Simulation summary

[optPBE-vdW] GeO2 (C2/m): volume = 21.5 Å³ per atom; vs measured: GeO2 (P42/mnm): volume = 9.22 Å³/atom (diffraction)
[PBEsol] TaNbN2 (Pmm2), Pmm2 order with 25% unlike pairs: volume = 11.2 Å³ per atom
[r²SCAN] NpSi3 (P4/mmm, No. 123): volume = 16.4 Å³ per atom
[PET-MAD-S 1.6 (machine-learned potential)] Hg3Zn3SeTe5 (P3m1): volume = 31.0 Å³ per atom
[r²SCAN] CdPb4S5 (I4/mmm, No. 139), ε_[100] = -1%, uniaxial: volume = 25.6 Å³ per atom
[PBEsol] HgBe7S5Se3 (P3m1, No. 156): volume = 16.5 Å³ per atom
[r²SCAN+D3(BJ)] C14H24Si2 (C2/m), at 2 GPa: volume = 8.4 Å³ per atom; vs measured: C14H24Si2 (C2/m) at ambient pressure: volume = 10.27 Å³/atom (173 K, diffraction)
[HSE06] Ni7Ge (P-6m2, No. 187) (remark: doubtful): volume = 11.3 Å³ per atom